Crystal & Symmetry & Case & Theory & Calculated bandgap energy [eV] & measured \\
\hline
NaBiCl4 & - & sheet & RPBE & 2.75 & - \\
Li2TaNbO6 & R3 & +2.4% biaxial strain in the (0001) plane & GW (G₀W₀@PBE) & 5.07 & - \\
Pb$_{2}$SeTe & #115 & - & hybrid DFT (HSE06) & 0.82 & PbSe0.5Te0.5 (alloy, Fm-3m): band gap = 0.3 eV (300 K, optical gap) \\
SnHf$_{3}$O$_{8}$ & #115 & - & hybrid DFT (HSE06) & 4.14 & - \\
CO$_{2}$ & #152 & P = 4 GPa & PBE0@PBE & 9.42 & - \\
RbF & Pm-3m & - & GW (G₀W₀@PBE) & 9.16 & RbF (rocksalt, Fm-3m): band gap = 10.5 eV (80 K, direct, Γ15(3/2)-Γ1 interband threshold, optical absorption) \\
InAs & - & - & revPBE & 0.00 & band gap = 0.42 eV (zinc blende) \\
SnGeSi$_{2}$O$_{8}$ & #1 & under biaxial strain of -2.4% in the (001) plane & PW91 & 2.69 & - \\
AlB$_{2}$N$_{3}$ & #44 & [010], [001] shear strain component = +1.5% & GW (G₀W₀@PBEsol) & 4.51 & - \\
NbSTe & #187 & P$\bar{6}$m2 chemical order, 30% hetero-pairs & PBE+D3(BJ) & 0.00 & - \\
Hf$_{3}$N$_{4}$ & #227 & - & optB88-vdW & 1.06 & Hf3N4 (I-43d): band gap = 1.8 eV (at an unstated temperature, by x-ray absorption and emission) \\
CdZnSSe & P3m1 & +2.4% biaxial strain in the (0001) plane & GW (G₀W₀@PBEsol) & 1.84 & Cd0.5Zn0.5S0.5Se0.5 (wurtzite, P63mc): band gap = 2.45 eV (film, 300 K, optical transmission) \\
SiO2 & P3121 & +1.2% biaxial strain in the (0001) plane & PBE+D3 & 6.23 & unstrained SiO2 (quartz, P3121): band gap = 9.0 eV (approximate) \\
LiF$_{2}$ & - & 2D sheet, cell parameters taken from AgF$_{2}$ & HSEsol & 0.00 & - \\
AlScSi$_{2}$O$_{7}$ & #5 & under biaxial strain of -1.5% in the (100) plane & hybrid DFT (HSE06) & 6.43 & - \\
3R-WS$_{2}$ & #160 & - & PBE0 & 2.14 & optical gap = 2.07 eV (3R) \\
Ge$_{3}$C & #186 & under biaxial strain of +1.5% in the (0001) plane & DFT (PBE) & 0.00 & - \\
TaTiN$_{2}$ & #156 & - & DFT (PBE) & 0.00 & - \\
PtCdH$_{6}$ & #148 & P = 6 GPa & DFT (LDA) & 1.00 & - \\
Au3Ag4In5 & Cm & -0.75% biaxial strain in the (010) plane & DFT (r2SCAN) & 0.00 & - \\
alpha-CsPbI3 & Pm-3m & - & PBE0 & 2.69 & - \\
Hf$_{3}$Si$_{3}$N$_{8}$ & #5 & - & DFT (PBE) & 1.70 & - \\
m-ZrLi$_{2}$O$_{3}$ & - & - & DFT (PBEsol) & 3.85 & smallest direct gap = 5.5 eV (powder, UV-vis diffuse reflectance) \\
GeSi$_{2}$O$_{6}$ & #5 & under biaxial strain of +1.2% in the (001) plane & hybrid DFT (HSE06) & 6.69 & - \\